orthorhombic InSeY₂ (Cmcm) was studied in r²SCAN+rVV10, where its volume equals 25.7 Å³/atom.
Zr2SnSi3 (C2221) was studied in DFT (r2SCAN), where its volume equals 18.2 Å³/atom.
orthorhombic IrNiSr (Imma) was studied in r²SCAN+rVV10, where its volume equals 17.6 Å³/atom.
rhombohedral Hf₅N₄Tl (R3̄m) was studied in DFT (r2SCAN), where its volume equals 13.7 Å³/atom.
plattnerite (lead dioxide) was studied in r²SCAN+U+rVV10, where its volume equals 13.9 Å³/atom. Measurements on PbO2 (P42/mnm) find a volume of 13.88 Å³/atom (diffraction).
orthorhombic Bi₁₆Mg₇O₄₈Sc (Fmmm) was studied in r²SCANh, where its volume equals 12.7 Å³/atom.
trigonal PdPt₂Te₆ (P3̄1m) was studied in r²SCAN+rVV10, where its volume equals 24.8 Å³/atom.
monoclinic cesium superoxide (C2/m) was studied in DFT (r2SCAN), where its volume equals 23.5 Å³/atom. In experiments on CsO2 (I4/mmm), the volume is 24.55 Å³/atom (diffraction).
Within DFT (r2SCAN), orthorhombic P₆Si₂Sr₅ (Pbam) is found to have a volume of 25.0 Å³/atom.
Within r²SCAN+rVV10, rhombohedral MgSeTeZn (R3m) is found to have a volume of 27.3 Å³/atom.
tetragonal PPrPt₃ (P4/nmm) was studied in DFT (r2SCAN), where its volume equals 18.3 Å³/atom.
Within DFT (r2SCAN), orthorhombic PTi₃ (Cmcm) is found to have a volume of 15.5 Å³/atom.
Within DFT (r2SCAN), hexagonal Ru₃Si₂Th (P6/mmm) is found to have a volume of 16.4 Å³/atom.
tetragonal Al₄FeMn₃ (P4/mmm) was studied in DFT (r2SCAN), where its volume equals 13.6 Å³/atom.
Within r²SCAN+rVV10, tetragonal Cu₂Ga₂La (P4/nmm) is found to have a volume of 18.1 Å³/atom.
Within r²SCAN+rVV10, orthorhombic carbon (Immm) is found to have a volume of 10.2 Å³/atom. Experimentally, it has a volume of 10.30 Å³/atom (diffraction).
Within r²SCAN+U, tetragonal Cr₈F₄₈Hf₇Sn (I4/mmm) is found to have a volume of 17.2 Å³/atom.
Within r²SCAN+rVV10, ScHf6N (C2/c) is found to have a volume of 19.9 Å³/atom.
Within r²SCAN+rVV10, orthorhombic BeCdSe₂ (Pna2₁) is found to have a volume of 22.0 Å³/atom.
tetragonal Cu₇Pd₆ (I4/mmm) was studied in DFT (r2SCAN), where its volume equals 13.1 Å³/atom.
Within DFT (r2SCAN), cubic strontium molybdate(IV) is found to have a volume of 12.7 Å³/atom.
monoclinic Ag₅Ga₃Mg₂ (C2/c) was studied in DFT (r2SCAN), where its volume equals 17.6 Å³/atom.
rhombohedral Ag₃AuS₂ (R3̄m) was studied in DFT (r2SCAN), where its volume equals 25.5 Å³/atom. Measurements on Ag3AuS2 (P4132) find a volume of 19.13 Å³/atom (diffraction).
ScZr3 (Pm-3m) was studied in r²SCAN+rVV10, where its volume equals 23.2 Å³/atom.
Within r²SCAN+rVV10, hexagonal Ga₂Th (P6/mmm) is found to have a volume of 21.9 Å³/atom. In the lab, Ga2Th (P6/mmm) shows a volume of 22.17 Å³/atom (diffraction).
Within revTPSS, Zr4AlN2 (P63/mmc) is found to have a volume of 16.3 Å³/atom.
KOCN (Ima2) was studied in PBE0, where its volume equals 16.6 Å³/atom.
Within DFT (r2SCAN), Ta2NiAs (P21/m) is found to have a volume of 15.2 Å³/atom.
tetragonal rubidium periodate (I4₁/a) was studied in hybrid DFT (HSE06), where its volume equals 19.8 Å³/atom. Measurements on it find a volume of 19.04 Å³/atom (diffraction).
Within DFT (r2SCAN), orthorhombic CoV₅ (Cmmm) is found to have a volume of 12.7 Å³/atom.
Ti12Ga8N3F (R32) (no spin) was studied in DFT (r2SCAN), where its volume equals 13.5 Å³/atom.
Within r²SCAN+rVV10, tetragonal AgCdCuGeSe₄ (I4̄) is found to have a volume of 24.3 Å³/atom.